First-principles data

formula & symmetry & case & theory & remark & result & measured \\
\hline
Sc3Ru2Ir & - & (10-10) film, about 8 Å thick ({211} on the underlying cubic axes) & DFT-PBEsol & - & length of lattice vector a 4.487 Å; b-axis lattice constant 10.97 Å; average nearest-neighbor distance ⟨d$_{NN}$⟩ 2.631 Å; separation of the outermost nuclei along the surface normal 6.439 Å & - \\
CaF2 & Fm-3m & Cu substituting for Ca, 1 in 16 & r2SCAN+D4 & doubtful: the run may have ended in a false, metastable or unconverged electronic or spin state & computed maximum gap around the Fermi energy 5.830 eV; computed highest occupied to lowest unoccupied eigenvalue gap 0.000 eV & undoped CaF2 (Fm-3m): band gap = 12.0 eV (298 K) \\
Ca$_2$MnI$_6$ & P$\bar{3}$1m & two-dimensional crystal, 1 monolayer & BLYP+SOC & - & ionization energy 5.64 eV & - \\
Y$_4$C$_5$ & Pbam & - & HISS & - & density of electronic states g(E) within roughly 0.4 eV on either side of the Fermi level 0.265 states/eV per atom & - \\
ordered Sn$_{0.1}$Si$_{0.4}$Ge$_{0.5}$ & R3m & neutral lithium interstitial, periodic cell with 30 atoms & DFT-r2SCAN & - & largest displacement magnitude among host-lattice atoms 0.109 Å & - \\
Be2SiGePSbAs2 & P1 & - & rSCAN & doubtful: it includes the strain energy of another functional's geometry & E$_f$ -0.18 eV/atom & - \\
MoWRe2S4Te4 & Cm, #8 & - & vdW-DF-cx & doubtful: it includes the strain energy of another functional's geometry & E$_f$ -0.45 eV/atom & - \\
uranium diantimonide & P4/nmm & - & PBEsol+SOC & - & density of electronic states g(E) within roughly 0.4 eV on either side of the Fermi level 1.643 states/eV per atom; highest spin moment of any atom 1.417 μ_B; largest orbital moment magnitude on any atom 2.473 μ_B & ordered moment = 1.9 μB (single crystal, for U, elastic neutron scattering) \\
LuFe$_4$Ge$_2$ & - & thin (100)-oriented layer, thickness ≈ 10 Å & DFT-HSE06 & - & net magnetic moment μ 1.49 Bohr magnetons per atom & - \\
Pt$_3$Sn$_4$ & R$\bar{3}$m & neutral vacant tin site (7-fold site), tin-rich, 28 atoms/cell & DFT-PBEsol & - & E$_{form}$ 1.47 eV & - \\
Sc$_4$BBi$_2$ & I4/mmm & antimony-on-bismuth substitution, 1/10 substitution & r2SCAN+SOC & - & density of electronic states g(E) within roughly 0.4 eV on either side of the Fermi level 0.598 states/eV per atom & - \\
LaPt$_4$Al$_3$ & C2/m & - & WC & - & density of electronic states g(E) within roughly 0.4 eV on either side of the Fermi level 0.302 states/eV per atom & - \\
Cu$_8$In(1 0 0) slab & I4/mmm & d$_{slab}$ = 3.9 Å & DFT-HSE06 & - & computed bandgap energy 0.00 eV & - \\
CsRbTe & P4/nmm & selenium-on-tellurium substitution, 1/8 substitution & r2SCAN+D4 & - & substitutional energy -0.09 eV & - \\
Sc6PdSi2 & P-62m & (10-10) surface, 12.6 Å film & DFT-r2SCAN & - & computed bandgap energy 0.00 eV & - \\
Ru$_3$PtGa$_4$ & R$\bar{3}$m & neutral vacant platinum site, periodic cell with 32 atoms & DFT-HSE06 & - & density of electronic states g(E) within roughly 0.4 eV on either side of the Fermi level 0.249 states/eV per atom & - \\
Au3In4Sb2 & Immm & (010) surface, 4.7 Å film & r2SCAN+SOC & - & WF 4.52 eV & - \\
Fe$_5$Sn(0 1 0) slab & C2/m & d$_{slab}$ = 8.2 Å & PBEsol+DMFT & - & computed bandgap energy 0.00 eV & - \\
Mg$_3$PdIn & - & thin (001)-oriented layer, around 9 Å in thickness, indices relative to the ordered structure's axes, outermost In exchanged for Tl & DFT-HSE06 & - & computed bandgap energy 0.00 eV & - \\
Sb$_2$AsS$_2$ & C2/m & ruthenium-on-sulfur substitution (3-fold site), 1/12 substitution & r2SCAN+rVV10 & - & substitutional energy 2.80 eV & - \\
LaYAgCu & P4mm & - & SevenNet-l3i5 (machine-learned potential) & - & E$_f$ -0.25 eV/atom & - \\
Cs$_2$TcBr$_6$(1 1 0) slab & Fm$\bar{3}$m & d$_{slab}$ = 14.8 Å & HISS & doubtful: the average over energy may be far from the value at the Fermi level itself, and can even change the other way & density of electronic states g(E) within roughly 0.2 eV on either side of the Fermi level 0.541 states/eV per atom & - \\
Sc4TeSe3 & Pmmm & neutral O interstitial, 32-atom cell & HSEsol & doubtful: the average over energy may be far from the value at the Fermi level itself, and can even change the other way & density of electronic states g(E) within roughly 0.4 eV on either side of the Fermi level 0.471 states/eV per atom & - \\
V5RhSi2 & P-4m2 & neutral Si vacancy, 32-atom cell & DFT-HSE06 & - & density of electronic states g(E) within roughly 0.4 eV on either side of the Fermi level 0.485 states/eV per atom & - \\